First-principles data

## LiCa₄B₃N₆ (space group Im3̄m)
an estimate of Ce³⁺'s light (PBEsol ΔSCF and a learned potential's force constants) results
estimated Stokes shift of the Ce³⁺ emission: 0.29 eV
predicted full width at half maximum of each of the two Ce³⁺ emission sub-bands at 300 K: 228 meV

## KBa₃CaB₃N₆ (space group R3̄m)
an estimate of Ce³⁺'s light (r²SCAN+U ΔSCF and a learned potential's force constants) results
estimated Stokes shift of the Ce³⁺ emission: 0.16 eV
predicted full width at half maximum of each of the two Ce³⁺ emission sub-bands at 300 K: 165 meV

## BaSrOI₂ (space group C2/m)
an estimate of Ce³⁺'s light (r²SCAN+U ΔSCF and a learned potential's force constants) results
estimated Stokes shift of the Ce³⁺ emission: 0.29 eV
predicted full width at half maximum of each of the two Ce³⁺ emission sub-bands at 300 K: 219 meV